First-principles data

Task: estimate the r²SCAN result for ordered Hf0.5Zr0.5CoNiSi2 (#12).
Answer: electronic density of states near the Fermi level (within about 0.4 eV) 0.615 states/eV per atom

Task: estimate the PBEsol result for a (010) slab of TaLa2LiO6 (#14) (film thickness 11.5 Å).
Answer: ionization potential 5.63 eV

Q: What does PBE+D3(BJ) give for a freestanding sheet of MoTiS4 (#8) (2 monolayers)?
A: The cleavage energy is 0.59 J m-2.

Task: estimate the PBE+D3(BJ) result for a freestanding sheet of Mo3S5Se (#8) (1L nanosheet).
Answer: avg. NN distance rNN 2.414 angstrom, thickness d from the bottommost to the topmost atom 3.315 angstrom, lattice constant a 3.174 angstrom and cell length b 16.48 angstrom

Q: What does PBEsol give for a (10-10) slab of CuNb (#194) (film thickness 13.8 Å)?
A: The electronic density of states near the Fermi level (within about 0.2 eV) is 0.702 states/eV per atom.

Task: estimate the HSE06@PBE result for ordered Al0.75In0.25N (#215).
Answer: theoretical maximum bandgap in the neighbourhood of the Fermi energy 3.732 eV and theoretical E_gap (HOMO-LUMO) 3.732 eV

Task: estimate the PBE+D3(BJ) result for BiLa4Sb (#107).
Answer: electronic density of states near the Fermi level (within about 0.4 eV) 1.105 states/eV per atom

Q: What does PBEsol give for the (100) surface of In (I4/mmm) (6.7 Å film)?
A: The electron work function is 4.11 eV.
In experiments on In (I4/mmm), the work function is 4.1 eV.

Q: What does PBEsol give for BiNi4As3P4 (#1)?
A: The theoretical band gap is 0.00 eV.

Task: estimate the LDA result for a freestanding sheet of GeTe (#72) (1L nanosheet) (remark: doubtful: the gap is so narrow that the bands may be crossed or inverted).
Answer: theoretical band gap 0.07 eV
Experiment gives bulk GeTe (distorted rock salt, R3m) a band gap of 0.6 eV.

Q: What does PBEsol give for the (10-10) surface of C14 Laves phase NbFe2 (P63/mmc) (4.1 Å film)?
A: The avg. NN distance rNN is 2.436 angstrom, the distance between the top and bottom atomic planes of the slab is 2.707 angstrom and the closest atom–atom distance is 2.331 angstrom.

Task: estimate the PBEsol result for the (110) surface of CdIn (P4/nmm) (6.7 Å film).
Answer: surface energy σ 0.54 J m-2

Task: estimate the PBE result for α-Zr (P63/mmc).
Answer: volume per atom 23.4 Å^3/atom
Experiment gives it a volume of 23.28 Å³/atom (diffraction).

Task: estimate the PBEsol result for a (10-10) slab of AlInO3 (#194) (film thickness 11.3 Å).
Answer: ionization potential 5.62 eV

Task: estimate the PBE+D3(BJ) result for Al5Cu3 (#25).
Answer: electronic density of states near the Fermi level (within about 0.4 eV) 0.330 states/eV per atom

Q: What does MACE-MPA-0 (machine-learned potential) give for I replacing Se in SnSSe (#164) (1 of 8 replaced) (remark: doubtful: it includes the strain energy of another functional's geometry)?
A: The ΔE_sub is -0.13 eV.

Q: What does PBEsol give for a neutral missing N atom (next to 1 Sn and 3 Zn) in SnZnN2 (#160) (28-atom host supercell, chemical potentials taken from the elemental phases)?
A: The energy of formation is 0.03 eV.

Q: What does PBEsol give for SnMgN2 (#156)?
A: The lattice constant a is 3.420 angstrom, the c lattice constant is 5.543 angstrom, the volumetric mass density is 5.058 g/cm³, the avg. NN distance rNN is 2.046 angstrom and the closest atom–atom distance is 1.994 angstrom.

Task: estimate the PBE result for a (010) slab of NiLaC2 (#38) (film thickness 9.1 Å).
Answer: surface energy σ 1.52 J m-2

Task: estimate the PBE result for TiScN2 (#59).
Answer: electronic density of states near the Fermi level (within about 0.2 eV) 0.311 states/eV per atom

Task: estimate the vdW-DF-cx result for ordered AlP0.6As0.4 (#44).
Answer: theoretical band gap 1.41 eV

Q: What does rev-vdW-DF2 give for ZrSnS2Se2 (Pm) (remark: doubtful: it includes the strain energy of another functional's geometry)?
A: The enthalpy of formation is -0.93 eV/atom.

Task: estimate the PET-OMAD-S (machine-learned potential) result for TaNbB2 (Amm2).
Answer: enthalpy of formation -0.86 eV/atom

Q: What does LDA give for the (010) surface of MgCdZn2O4 (Amm2) (11.8 Å film) (remark: doubtful: it includes the strain energy of another functional's geometry)?
A: The surface energy σ is 2.63 J m-2.